Calculated properties

compound, symmetry, case, measured, functional, remark, result
rhombohedral LaOF, R-3m, -, -, QSGW, -, "calculated direct gap Eg,dir 7.456 eV"
Mg5PbSSe5, R3, -, -, DFT-HSE06, -, ΔHf -1.23 eV per atom
ScAl4N5, Immm, -1.2% biaxial strain in the (001) plane, "Al0.8Sc0.2N (alloy, P63mc): band gap 5.0 eV (film, absorption edge from spectroscopic ellipsometry)", DFT-r2SCAN, -, calculated E_gap 2.09 eV
Y₃CuO, "P4/mbm, no. 127", -, -, DFT-PBEsol, -, "second-order elastic constant C33 158.1 GPa; second-order elastic constant C44 45.06 GPa; Voigt-Reuss-Hill Poisson ratio ν_VRH 0.271; vL (polycrystal) 5.101 km/s; speed of sound (shear waves, polycrystal) 2.860 km/s; θD^el 350.9 K"
AgCo₃Al₄, "P4/mmm, no. 123", -, -, PET-OMat-S (machine-learned potential), without LO-TO splitting, highest optical phonon frequency at Γ 377 1/cm
CsMg₂I₅, "C2, no. 5", -, -, DFT-r2SCAN, -, "modulus of rigidity (Hill average) 3.18 GPa; Hill Young's modulus EH 8.27 GPa; Voigt-Reuss-Hill Poisson ratio ν_VRH 0.301; vL (polycrystal) 1.737 km/s; speed of sound (shear waves, polycrystal) 0.927 km/s"
RbYbO₂, "R3̄m, no. 166", -, "a = 3.41, c = 19.24 Å (diffraction), density 7.4 g/cm³", DFT-HSE06, -, cell parameter a 3.400 Å; lattice parameter c 19.44 Å; density 7.436 g/cm³; average nearest-neighbour interatomic distance 2.416 Å
Rh₂Co₃, "I4/mmm, no. 139", -, -, WC, -, average volume per atom 11.9 Å^3/atom